Simulation summary

DFT (PBE) predicts that Li$_2$CoTiO$_4$ (0 1 0) [C2/m, No. 12] (7.4 Å thick) (remark: doubtful) has a surface energy per unit area of 1.38 J/m2. DFT (PBE) predicts that ordered Hf$_{0.5}$Zr$_{0.5}$O$_2$ [P2$_1$, No. 4] has a lattice constant a of 5.172 Å, a unit cell dimension b of 5.223 Å, a c-axis lattice parameter of 5.352 Å, a mass per unit volume of 7.777 g/cm^3, a mean distance to the closest neighbouring atom of 2.092 Å and a β (conventional cell) of 99.71 deg. PW91 predicts that HfSiC$_2$ (11$\bar{2}$0) [P3m1, No. 156] (10.1 Å thick) has an electron affinity of 2.49 eV. PW91 gives YSc$_2$In$_2$N$_5$ (0 1 0) [Imm2, No. 44] (4.6 Å thick) an electron affinity of 2.93 eV. r²SCAN+rVV10 predicts that a tin atom occupying a bismuth lattice site (3-fold site) in beta-BiI [C2/m, No. 12] (1 out of 12) (remark: doubtful: it includes the strain energy of another functional's geometry) has a substitution energy E$_{sub}$ of 0.84 eV. DFT (PBEsol) predicts that ordered Al$_{0.5}$Ga$_{0.5}$P$_{0.25}$As$_{0.5}$Sb$_{0.25}$ [Cm, No. 8] has a ΔH$_f$ of -0.29 eV/atom. DFT (PBE) gives a film with its surfaces parallel to the (0001) planes of Co (≈8-Å-thick layer) a net spin moment of 1.66 μ_B/atom. DFT (PBEsol) gives a neutral Ge-on-Si antisite (site 5 of 8) in GeSi8C3 [P3m1] (36-atom cell, from the pure elements) (remark: doubtful) a formation enthalpy of 0.44 eV. DFT (PBEsol) gives a tungsten atom occupying a tantalum lattice site in Ta$_2$O$_5$ [Cmmm, No. 65] (with 12.5% tungsten) a computed width of the largest electronic gap close to E$_F$ of 1.880 eV and a computed E$_{LUMO}$ − E$_{HOMO}$ of 0.000 eV. Measurements on undoped Ta2O5 (Amm2) find a band gap of 4.0 eV (powder, diffuse reflectance). PBE+D3(BJ) predicts that a neutral selenium antisite on the tungsten site (site 1 of 4) in ordered WS$_{0.75}$Se$_{1.25}$ [P3m1, No. 156] (periodic cell with 36 atoms) (remark: doubtful) has a cell spin magnetic moment of 0.111 μ_B and a highest spin magnetic moment among all atomic sites of 0.027 μ_B. PBE+D3(BJ) predicts that an iodine atom occupying a selenium lattice site (site 2 of 3) in ordered HfSe$_{1.5}$Te$_{0.5}$ [P3m1, No. 156] (1 out of 12) has a lattice constant a of 3.753 Å, a c-axis lattice parameter of 12.64 Å, a doped-site bond distance d$_{avg}$, averaged over the 3 nearest neighbours of 2.939 Å and a lattice volume change on a per-atom basis of 1.750 %. DFT (LDA) predicts that a neutral S vacancy in ZrSSe [Imma] (24-atom cell) has a computed width of the largest electronic gap close to E$_F$ of 0.260 eV and a computed E$_{LUMO}$ − E$_{HOMO}$ of 0.000 eV. In experiments on undoped ZrSSe (alloy, P-3m1), the band gap is 1.32 eV (optical absorption). DFT (r2SCAN) gives a tellurium atom occupying an iodine lattice site in a sheet of NbS$_2$I$_2$ (with 25% tellurium) a lattice constant a of 7.069 Å, a unit cell dimension b of 11.80 Å, a vertical distance between the top and bottom atoms of 4.053 Å, a doped-site bond distance d$_{avg}$, averaged over the 2 nearest neighbours of 2.900 Å and a per-atom area change ΔA/A$_0$ of -1.401 %. hybrid DFT (HSE06) gives a fluorine atom occupying an oxygen lattice site (site 2 of 6) in Pb$_3$ZrTi$_2$O$_9$ [Pmm2, No. 25] (1 out of 18) a computed width of the largest electronic gap close to E$_F$ of 2.831 eV and a computed E$_{LUMO}$ − E$_{HOMO}$ of 0.000 eV. DFT (LDA) gives a bromine atom occupying a selenium lattice site in HfSSe [P3m1, No. 156] (1 out of 9) (remark: doubtful: it includes the strain energy of another functional's geometry) a substitution energy E$_{sub}$ of -0.70 eV. DFT (r2SCAN) predicts that a neutral missing aluminum atom (site 5 of 5) in ordered W$_{0.5}$Mo$_{0.5}$Al$_5$ [P312, No. 149] (36-atom cell, chemical potentials of the pure elements) has a formation enthalpy of 2.25 eV.